Relaxed structures from a DFT study of Ni on Si's site in SiC (F-43m)

They can include metastable forms and reference structures, such as a clean host or a free molecule. Learned potentials proposed many of the starting structures, and made any amorphous part.

A periodic cell (C36NiSi35, charge -4), relaxed in DD-RSH-CAM:
72
Lattice="0 -4.3567 8.7134 8.7134 0 4.3567 -4.3567 8.7134 0" pbc="T T T"
C -1.094 3.259 1.086
C 1.159 1.147 1.178
Si 2.168 0.012 2.168
Si 0.015 2.155 2.164
Si -2.185 4.353 2.167
Si 2.178 4.355 2.179
Si -0.006 6.53 2.17
C 1.091 -1.096 3.268
C -1.093 1.095 3.264
C 3.284 1.077 3.282
C 1.086 3.279 3.272
C -1.091 5.438 3.259
C 3.253 5.448 3.264
C 1.081 7.618 3.261
Si -0.007 0.005 4.337
Si 2.179 2.172 4.345
Si 6.545 2.157 4.326
Si 4.369 0.003 4.361
Si -0.001 4.353 4.354
Si 4.345 4.372 4.351
Si -2.184 6.525 4.351
Si 2.184 6.55 4.38
C 3.267 -1.099 5.441
C 1.086 1.083 5.436
C 5.447 1.084 5.449
C -1.084 3.266 5.424
C 3.258 3.265 5.444
C -3.274 5.438 5.433
C 1.067 5.43 5.439
C 5.435 5.442 5.445
C 3.182 7.545 5.54
Si -0.029 -2.201 6.529
Si 2.171 -0.01 6.527
Si 6.545 -0.018 6.528
Si -0.014 2.164 6.525
Si 4.356 2.169 6.527
Si -2.201 4.335 6.536
Si 2.17 4.363 6.534
Si -0.003 6.522 6.538
Si 4.33 6.542 6.527
C -3.199 3.188 7.527
C 1.091 -1.107 7.612
C 5.424 -1.089 7.632
C -1.08 1.067 7.622
C 3.26 1.081 7.614
C 1.078 3.258 7.611
C 5.44 3.262 7.624
C -1.102 5.436 7.609
C 3.266 5.423 7.637
Si 2.158 -2.211 8.73
Si 6.522 -2.183 8.708
Si -0.001 -0.018 8.7
Si 4.35 -0.003 8.713
Si -2.2 2.184 8.684
Si 2.168 2.169 8.705
Si 6.532 2.168 8.715
Si 4.343 4.349 8.722
Si -0.024 4.358 8.696
C 5.414 -3.279 9.774
C 3.264 -1.081 9.797
C 7.621 -1.076 9.777
C 1.082 1.075 9.794
C 5.431 1.073 9.784
C 3.251 3.249 9.795
C -1.095 3.258 9.794
Si 4.349 -2.184 10.885
Si 6.526 -0.001 10.883
Si 4.365 2.183 10.898
Si 2.173 4.372 10.887
C 7.534 -3.2 11.871
C 5.428 -1.076 11.979
Ni 8.706 -4.347 13.064

A periodic cell (C36NiSi35, charge -3, net moment 1 μB), relaxed in DD-RSH-CAM:
72
Lattice="0 -4.3567 8.7134 8.7134 0 4.3567 -4.3567 8.7134 0" pbc="T T T"
C -1.084 3.266 1.088
C 1.176 1.163 1.171
Si 2.173 0.022 2.172
Si 0.032 2.173 2.17
Si -2.173 4.357 2.174
Si 2.189 4.366 2.19
Si 0.003 6.544 2.183
C 1.094 -1.093 3.266
C -1.082 1.093 3.253
C 3.286 1.085 3.289
C 1.095 3.288 3.279
C -1.088 5.447 3.266
C 3.264 5.457 3.273
C 1.09 7.627 3.273
Si 0.001 0.006 4.337
Si -2.168 2.172 4.349
Si 6.537 2.183 4.329
Si 4.369 0.002 4.365
Si 2.185 2.185 4.352
Si 0.002 4.355 4.358
Si 4.353 4.376 4.354
Si -2.186 6.532 4.356
Si 2.182 6.543 4.383
C 3.267 -1.093 5.449
C 1.094 1.088 5.44
C 5.455 1.089 5.449
C -1.078 3.266 5.429
C -3.269 5.441 5.446
C 1.071 5.43 5.448
C 3.271 3.271 5.452
C 5.449 5.445 5.45
C 3.19 7.533 5.534
Si -0.021 -2.182 6.538
Si 2.175 -0.005 6.541
Si 6.546 -0.027 6.531
Si -0.002 2.174 6.534
Si 4.366 2.175 6.535
Si -2.189 4.33 6.547
Si 2.175 4.358 6.543
Si -0.005 6.526 6.544
Si 4.336 6.54 6.531
C 1.095 -1.097 7.624
C 5.427 -1.089 7.633
C -1.068 1.068 7.628
C 3.265 1.091 7.621
C -3.184 3.183 7.553
C 1.086 3.261 7.627
C 5.452 3.264 7.624
C -1.099 5.44 7.621
C 3.272 5.423 7.645
Si 2.172 -2.191 8.735
Si 6.528 -2.18 8.709
Si 0.011 -0.009 8.71
Si 4.359 0 8.713
Si -2.184 2.184 8.691
Si 2.182 2.18 8.719
Si 4.357 4.348 8.724
Si -0.018 4.357 8.706
C 5.42 -3.273 9.784
C 3.276 -1.067 9.802
C 7.63 -1.072 9.777
C 1.092 1.089 9.807
C 5.447 1.079 9.78
C -1.088 3.263 9.805
C 3.268 3.262 9.812
Si 4.353 -2.171 10.895
Si 6.538 0.004 10.887
Si 4.385 2.184 10.905
Si 2.177 4.383 10.898
C 7.521 -3.162 11.877
C 5.428 -1.063 11.983
Ni 8.691 -4.34 13.053

A periodic cell (C36NiSi35, charge +1, net moment 1 μB), relaxed in HSE06:
72
Lattice="0 -4.3567 8.7134 8.7134 0 4.3567 -4.3567 8.7134 0" pbc="T T T"
C 1.098 1.111 1.117
C -1.093 3.276 1.098
Si 2.191 -0.029 2.188
Si -0.03 2.182 2.192
Si -2.182 4.364 2.188
Si 0.002 6.529 2.177
C 1.094 -1.085 3.279
C -1.097 1.095 3.286
C 3.267 1.093 3.263
C 1.096 3.267 3.264
C -1.087 5.449 3.269
C 3.272 5.448 3.268
C 1.083 7.624 3.266
Si 0.006 4.362 4.349
Si 2.177 6.541 4.332
Si 0.006 0.005 4.369
Si 4.355 0.002 4.36
Si -2.181 2.188 4.369
Si 2.18 2.18 4.358
Si 6.522 2.188 4.394
Si 4.358 4.361 4.363
Si -2.167 6.538 4.362
C 3.274 -1.087 5.449
C 1.095 1.093 5.447
C -1.073 3.272 5.438
C 3.267 3.273 5.445
C -3.259 5.449 5.444
C 1.106 5.458 5.443
C 5.448 5.453 5.447
C 5.43 1.098 5.455
C 3.237 7.657 5.476
Si 0.035 -2.177 6.537
Si 4.37 -2.168 6.535
Si 2.187 0.007 6.533
Si 0.007 2.182 6.534
Si 4.347 2.189 6.544
Si -2.153 4.371 6.52
Si 2.185 4.363 6.533
Si 4.385 6.546 6.541
Si 6.513 0.031 6.56
C 1.097 -1.084 7.626
C 5.445 -1.084 7.636
C -1.082 1.088 7.625
C 3.266 1.092 7.628
C -3.212 3.253 7.581
C 1.094 3.273 7.622
C 5.444 3.273 7.63
C -1.07 5.449 7.622
C 3.269 5.461 7.618
Si 2.19 -2.178 8.685
Si 6.541 -2.172 8.719
Si 0.004 0.001 8.719
Si 4.351 0.004 8.717
Si -2.164 2.176 8.724
Si 2.178 2.179 8.71
Ni -4.334 4.327 8.699
Si 0.011 4.355 8.715
Si 4.361 4.365 8.714
C 5.457 -3.263 9.81
C 3.269 -1.094 9.809
C 7.627 -1.093 9.815
C 1.093 1.089 9.804
C 5.446 1.089 9.813
C -1.079 3.267 9.803
C 3.269 3.271 9.797
Si 4.362 -2.178 10.896
Si 2.179 -0.002 10.889
Si 6.539 0 10.901
Si 4.349 2.178 10.886
Si 2.175 4.329 10.891
C 7.598 -3.248 11.988
C 5.448 -1.089 11.987

A periodic cell (C36NiSi35, charge +2), relaxed in DD-RSH-CAM:
72
Lattice="0 -4.3567 8.7134 8.7134 0 4.3567 -4.3567 8.7134 0" pbc="T T T"
C 1.118 1.112 1.119
C -1.091 3.271 1.093
Si 2.198 -0.04 2.196
Si -0.038 2.187 2.196
Si -2.18 4.353 2.191
Si 0.002 6.521 2.176
C 1.092 -1.09 3.276
C -1.099 1.092 3.282
C 3.265 1.09 3.264
C 1.093 3.264 3.268
C -1.09 5.445 3.267
C 3.269 5.431 3.263
C 1.084 7.618 3.261
Si 2.17 6.519 4.312
Si 0.004 0.002 4.366
Si 4.353 -0.007 4.357
Si 2.176 2.175 4.36
Si 6.521 2.188 4.397
Si 4.356 4.346 4.363
Si -0.006 4.361 4.355
Si -2.167 6.536 4.359
C 3.269 -1.089 5.446
C 1.087 1.091 5.446
C 5.434 1.09 5.446
C 3.267 3.265 5.444
C -3.266 5.45 5.44
C 5.448 5.436 5.449
C 1.105 5.457 5.441
C 3.278 7.63 5.435
C -1.097 3.268 5.452
Si 0.038 -2.164 6.523
Si 4.367 -2.17 6.527
Si 2.183 0.009 6.529
Si 6.526 0.037 6.543
Si 0 2.183 6.535
Si 4.346 2.182 6.54
Si -2.171 4.395 6.528
Si 2.183 4.357 6.528
Si 4.398 6.525 6.545
C 1.09 -1.08 7.622
C 5.455 -1.09 7.619
C -1.098 1.098 7.623
C 3.267 1.087 7.623
C -3.276 3.269 7.63
C 1.09 3.27 7.618
C 5.442 3.265 7.626
C -1.075 5.452 7.62
C 3.267 5.456 7.614
Ni 0.003 -4.334 8.714
Si 2.193 -2.167 8.676
Si 6.542 -2.178 8.713
Si -0.001 0.006 8.718
Si 4.353 0.004 8.707
Si 2.173 2.173 8.7
Si 6.524 2.186 8.724
Si 0.008 4.35 8.709
Si 4.361 4.358 8.706
Si -2.17 2.167 8.753
C 5.453 -3.266 9.804
C 3.272 -1.095 9.807
C 7.618 -1.09 9.811
C 1.091 1.086 9.8
C 5.441 1.095 9.819
C -1.082 3.263 9.803
C 3.264 3.265 9.788
Si 4.36 -2.187 10.893
Si 2.171 -0.012 10.882
Si 6.532 0.001 10.901
Si 4.312 2.163 10.877
Si 2.165 4.314 10.873
C 7.606 -3.262 11.962
C 5.451 -1.099 11.98

A periodic cell (C36NiSi35, charge +2), relaxed in DD-RSH-CAM with forces of up to 0.15 eV/Å left:
72
Lattice="0 -4.3567 8.7134 8.7134 0 4.3567 -4.3567 8.7134 0" pbc="T T T"
Ni 0.025 0.041 0.022
C -1.094 3.27 1.091
C 1.198 1.194 1.198
Si 2.208 -0.042 2.206
Si -0.035 2.203 2.206
Si -2.182 4.358 2.185
Si 0.002 6.521 2.175
C 1.091 -1.093 3.273
C -1.097 1.095 3.271
C 3.277 1.093 3.277
C 1.101 3.281 3.282
C -1.093 5.447 3.266
C 3.268 5.441 3.264
C 1.086 7.617 3.262
Si 2.159 6.512 4.322
Si 0.006 0.006 4.356
Si 4.362 -0.015 4.364
Si 2.179 2.175 4.362
Si 6.513 2.192 4.378
Si -0.009 4.366 4.354
Si 4.35 4.351 4.36
Si -2.173 6.533 4.362
C 3.267 -1.09 5.447
C 1.088 1.092 5.442
C 5.439 1.09 5.447
C -1.083 3.264 5.438
C 3.267 3.268 5.446
C -3.268 5.446 5.443
C 5.444 5.439 5.446
C 1.097 5.45 5.451
C 3.202 7.558 5.512
Si 0.02 -2.161 6.513
Si 4.359 -2.173 6.53
Si 2.181 0.007 6.529
Si 0.003 2.178 6.534
Si 4.35 2.182 6.537
Si -2.165 4.374 6.513
Si 2.181 4.352 6.533
Si 6.513 0.018 6.552
Si 4.381 6.512 6.554
C 1.091 -1.085 7.62
C 5.438 -1.092 7.63
C -1.083 1.081 7.619
C 3.266 1.091 7.62
C -3.202 3.198 7.557
C 1.086 3.268 7.622
C 5.443 3.268 7.622
C -1.085 5.449 7.62
C 3.263 5.441 7.628
Si 2.205 -2.154 8.678
Si 6.537 -2.179 8.713
Si 0.005 -0.003 8.718
Si 4.353 0.01 8.703
Si -2.162 2.152 8.736
Si 2.173 2.174 8.703
Si 6.527 2.188 8.715
Si -0.001 4.347 8.707
Si 4.36 4.351 8.713
C 5.439 -3.264 9.795
C 3.284 -1.075 9.813
C 7.618 -1.078 9.791
C 1.091 1.085 9.8
C 5.45 1.093 9.808
C -1.086 3.258 9.802
C 3.263 3.265 9.794
Si 4.359 -2.185 10.893
Si 2.172 -0.005 10.884
Si 6.534 -0.001 10.895
Si 4.321 2.157 10.868
Si 2.16 4.325 10.871
C 7.551 -3.201 11.907
C 5.439 -1.085 11.976

A periodic cell (C36NiSi35, charge +1, net moment 1 μB), relaxed in DD-RSH-CAM with forces of up to 0.25 eV/Å left:
72
Lattice="0 -4.3567 8.7134 8.7134 0 4.3567 -4.3567 8.7134 0" pbc="T T T"
C -1.088 3.276 1.093
C 1.17 1.163 1.15
Si 2.202 -0.013 2.194
Si -0.013 2.195 2.189
Si -2.177 4.363 2.186
Si 0.003 6.529 2.178
C 1.1 -1.086 3.273
C -1.089 1.098 3.27
C 3.283 1.096 3.274
C 1.1 3.277 3.272
C -1.086 5.448 3.27
C 3.271 5.448 3.27
C 1.09 7.622 3.265
Si 2.154 6.512 4.338
Si 0.012 0.013 4.355
Si 4.365 0 4.362
Si -2.177 2.19 4.36
Si 2.185 2.183 4.358
Si 6.531 2.193 4.378
Si 0 4.355 4.353
Si 4.358 4.359 4.362
Si -2.166 6.54 4.362
Ni 4.329 8.669 4.392
C 3.277 -1.085 5.447
C 1.097 1.097 5.444
C 5.446 1.096 5.45
C -1.079 3.268 5.438
C 3.271 3.273 5.448
C -3.259 5.451 5.444
C 5.447 5.451 5.449
C 1.087 5.44 5.452
C 3.169 7.536 5.55
Si 0.026 -2.158 6.522
Si 4.362 -2.171 6.536
Si 2.189 0.011 6.53
Si 0.007 2.183 6.533
Si 4.357 2.188 6.54
Si -2.158 4.373 6.522
Si 2.181 4.354 6.538
Si 6.511 0.025 6.565
Si 4.381 6.517 6.568
C 1.1 -1.08 7.62
C 5.438 -1.087 7.638
C -1.081 1.09 7.623
C 3.271 1.096 7.625
C -3.201 3.231 7.563
C 1.089 3.27 7.627
C 5.447 3.274 7.628
C 3.264 5.439 7.637
C -1.079 5.451 7.622
Si 2.198 -2.162 8.693
Si 6.539 -2.17 8.719
Si 0.009 0.001 8.715
Si 4.354 0.01 8.714
Si -2.161 2.175 8.731
Si 2.178 2.178 8.709
Si 0.002 4.358 8.711
Si 4.365 4.358 8.721
C 5.445 -3.262 9.8
C 3.281 -1.076 9.809
C 7.629 -1.073 9.793
C 1.093 1.09 9.802
C 5.452 1.095 9.807
C -1.081 3.268 9.806
C 3.267 3.268 9.799
Si 4.364 -2.173 10.893
Si 2.181 0.001 10.888
Si 6.542 0.006 10.895
Si 4.342 2.174 10.881
Si 2.17 4.34 10.879
C 7.571 -3.198 11.909
C 5.449 -1.081 11.981

A periodic cell (C36NiSi35, charge +2), relaxed in r2SCAN:
72
Lattice="0 -4.3567 8.7134 8.7134 0 4.3567 -4.3567 8.7134 0" pbc="T T T"
C 1.119 1.113 1.121
C -1.091 3.272 1.092
Si 2.195 -0.035 2.192
Si -0.033 2.183 2.193
Si -2.179 4.353 2.192
Si 0.001 6.522 2.175
C 1.091 -1.088 3.277
C -1.098 1.093 3.283
C 3.265 1.091 3.265
C 1.093 3.265 3.27
C -1.089 5.445 3.267
C 3.268 5.43 3.263
C 1.084 7.619 3.262
Si 2.17 6.519 4.314
Si 0.005 0.003 4.366
Si 4.354 -0.006 4.357
Si 2.178 2.176 4.36
Si 6.522 2.187 4.393
Si 4.356 4.346 4.362
Si -0.005 4.36 4.354
Si -2.166 6.538 4.359
C 3.271 -1.089 5.447
C 1.088 1.092 5.446
C 5.434 1.092 5.446
C 3.266 3.267 5.444
C 5.446 5.434 5.448
C -3.266 5.45 5.439
C 1.104 5.455 5.441
C 3.269 7.62 5.447
C -1.094 3.268 5.451
Si 0.034 -2.165 6.525
Si 4.367 -2.171 6.527
Si 2.184 0.008 6.529
Si 6.526 0.037 6.543
Si 0.002 2.182 6.535
Si 4.347 2.185 6.541
Si -2.171 4.394 6.529
Si 2.182 4.356 6.529
Si 4.397 6.525 6.546
C 1.09 -1.081 7.621
C 5.454 -1.09 7.622
C -1.096 1.096 7.62
C 3.267 1.088 7.623
C -3.267 3.26 7.621
C 1.09 3.27 7.618
C 5.442 3.267 7.628
C -1.073 5.451 7.62
C 3.265 5.454 7.616
Ni 0.003 -4.333 8.715
Si 2.19 -2.171 8.68
Si 6.54 -2.178 8.714
Si -0.001 0.003 8.717
Si 4.352 0.004 8.707
Si 2.172 2.173 8.701
Si 6.525 2.186 8.723
Si 0.008 4.35 8.71
Si 4.36 4.358 8.709
Si -2.171 2.166 8.752
C 5.452 -3.266 9.803
C 3.273 -1.094 9.805
C 7.617 -1.088 9.808
C 1.09 1.085 9.8
C 5.441 1.095 9.817
C -1.082 3.264 9.801
C 3.263 3.265 9.788
Si 4.36 -2.186 10.893
Si 2.17 -0.012 10.881
Si 6.532 0.001 10.9
Si 4.314 2.163 10.878
Si 2.167 4.319 10.876
C 7.604 -3.258 11.959
C 5.449 -1.096 11.979
